DFT results

formula & symmetry & functional & result & experiment \\
\hline
BeCl$_{4}$Na$_{2}$ & Pna2$_{1}$ & DFT (r2SCAN) & V/N 23.6 Å^3/atom & - \\
tetragonal perovskite CdF$_{3}$K & - & hybrid DFT (HSE06) & computed direct gap E$_{g}$^dir 5.34 eV & - \\
FOV & Pmn2$_{1}$ & r2SCAN+U & heat of formation -2.85 eV per atom & - \\
NaAuTe & Pnma & r2SCAN+rVV10 & V/N 27.7 Å^3/atom & NaAuTe (P63/mmc): volume 25.54 Å³/atom (diffraction) \\
F$_{7}$GeLu & P2$_{1}$/c & PBE0 & computed direct gap E$_{g}$^dir 9.20 eV; theoretical density 5.44 g/cm³ & - \\
HgAs2O6 & P-31m & hybrid DFT (HSE06) & computed energy band gap 2.60 eV & - \\
Mg5CdTe2O12 & P1 & an optimally tuned hybrid with spin-orbit coupling & computed energy band gap 5.62 eV & - \\
PtGeSe & P213 & r2SCAN, of the electrons alone, at long wavelengths & optical refractive index 4.496; optical birefringence 0.000 & - \\